Within HSE03, K2CuAsCl6 (Fm-3m) is found to have a calculated band gap Eg of 1.22 eV. AlInGa2O6 (P-3m1) (under biaxial strain of +0.5% in the (0001) plane) was studied in PBEsol, where its total energy per atom referenced to zero strain equals 0.532 meV atom⁻¹ and its mean in-plane stress σ∥ (positive = tensile) equals 1.858 GPa. Ge4SSe2Te (Pm) (-1% biaxial strain in the (001) plane) was studied in GW (G₀W₀@PBE), where its calculated band gap Eg equals 0.64 eV. Within rev-vdW-DF2, Ti2Sn2S7Se (P3m1) is found to have a volume of 21.4 A^3/atom. Cd2STe (P3m1) was studied in PBE, where its minimum optical phonon frequency ω_min at the Γ point (imaginary modes negative) equals 30.52 1/cm. Within PBE, PFeO3 (P4mm) (at p = 5 GPa) is found to have a magnetic moment per atom of 0.98 μB per atom. MgAg6P4 (P-6m2) was studied in PBEsol, where its DOS within ~0.4 eV of EF equals 0.334 states/eV per atom. Within PBE, PtAgAu2 (P2/m) is found to have a DOS within ~0.4 eV of EF of 0.379 states/eV per atom. Within rigid-ion Morse (force field), ilmenite-type magnesium metastannate (+0.75% strain applied along the [0001] axis) is found to have a volume of 11.5 A^3/atom. PbZnTe2 (R-3m) was studied in SevenNet-l3i5 (machine-learned potential), where its volume equals 29.4 A^3/atom. dimanganese arsenide (P4/nmm) (ferromagnetic) was studied in PBE+rVV10L, where its DOS within ~0.2 eV of EF equals 0.550 states/eV per atom, its degree of spin polarisation around EF equals -35.77 % and its largest single-site spin moment (m_max) equals 2.935 Bohr magnetons. Measurements on Mn2As (Cu2Sb (C38) type, P4/nmm) find an ordered moment of 3.7 μB (for Mn, 298 K, A site, neutron diffraction). An isolated sheet of SnSeS was studied in LDA, where its electron affinity equals 5.52 eV. Within PET-OMAD-S (machine-learned potential), ε-molybdenum trioxide (remark: doubtful: it includes the strain energy of another functional's geometry) is found to have an energy relative to the P21/c phase of 41.18 meV atom⁻¹. Within PW91, Zr2N (P42/mnm) (under biaxial strain of -3% in the (001) plane) is found to have a DOS within ~0.2 eV of EF of 0.541 states/eV per atom. FeAl (Pm-3m) (-0.8% biaxial strain in the (001) plane) was studied in EAM (force field), where its volume equals 13.4 A^3/atom. In experiments on unstrained FeAl (Pm-3m), the volume is 12.32 Å³/atom (diffraction). Within LDA, WMoS2Te2 (P-6m2) is found to have a formation energy from the elements of -0.55 eV atom⁻¹. gallium phosphide was studied in RPBE+D3, where its calculated band gap Eg equals 1.69 eV. As measured, it has a band gap of 2.27 eV (zincblende, 300 K, indirect). Within PBEsol, InAlBi2 (P3m1) is found to have a formation energy from the elements of 0.11 eV atom⁻¹. half-Heusler LuPdBi (F-43m) was studied in r²SCAN, where its volume equals 24.1 A^3/atom. Within PET-MAD-S 1.6 (machine-learned potential), V2Cl (C222) is found to have a volume of 15.0 A^3/atom. Within PBEsol, CuZr (Cm) (under biaxial strain of -3% in the (010) plane) is found to have a DOS within ~0.2 eV of EF of 1.024 states/eV per atom, a total energy per atom referenced to zero strain of 18.94 meV atom⁻¹ and a mean in-plane stress σ∥ (positive = tensile) of -6.135 GPa. HfSi2N4 (P21/m) was studied in WC, where its calculated band gap Eg equals 2.28 eV. cuprite-type silver oxide (at p = 2 GPa) was studied in r²SCAN, where its lattice parameter a equals 4.718 Å, its ρ equals 7.327 g/cc, its mean distance to the closest neighbouring atom equals 2.043 Å and its mean distance d_avg of the 2 nearest atoms from the Ag site equals 2.043 Å. When Ag2O (C3 (cuprite type), Pn-3m) at ambient pressure is measured, a = 4.74 Å (diffraction). When Ag2O (cubic, Pn-3m) at ambient pressure is measured, the density is 7.143 g/cm³ (289.8 K). SrCa3F8 (Pm-3m) (+2% strain applied along the [111] axis) was studied in PBEsol, where its low-frequency dielectric constant equals 8.1. Within PBEsol, cubic strontium titanate (-1.6% strain applied along the [111] axis) is found to have a total energy per atom referenced to zero strain of 2.845 meV atom⁻¹ and a σ (uniaxial, tension positive) of -4.663 GPa. Within r²SCAN, Hf3TiO8 (Cmmm) is found to have a minimum optical phonon frequency ω_min at the Γ point (imaginary modes negative) of -273.2 1/cm. rutile germanium dioxide was studied in PBE (remark: doubtful), where its mean high-frequency relative permittivity equals 4.606 and its orientationally averaged refractive index in the long-wavelength limit equals 2.146. Measurements on it find an electronic permittivity of 4.1 (in the basal plane) and a refractive index of 2.05 (tetragonal, rutile). Within PBEsol, SrSi2 (R-3m) is found to have a minimum optical phonon frequency ω_min at the Γ point (imaginary modes negative) of 127.9 1/cm. Within PBE, VMoS2 (P-3m1) is found to have a formation energy from the elements of -0.61 eV atom⁻¹. Within r²SCAN, cubic Laves phase yttrium dialuminide (at p = 0.5 GPa) (remark: without LO-TO splitting) is found to have a highest phonon wavenumber at q = 0 (without LO–TO splitting) of 396 1/cm. Within r²SCAN, Al3P2As (Cm) is found to have a mean distance d_avg of the 4 nearest atoms from the Al site of 2.399 Å. Within SCAN, Sn6O5Se (Amm2) is found to have a calculated lowest direct band-gap energy E_dir of 1.134 eV.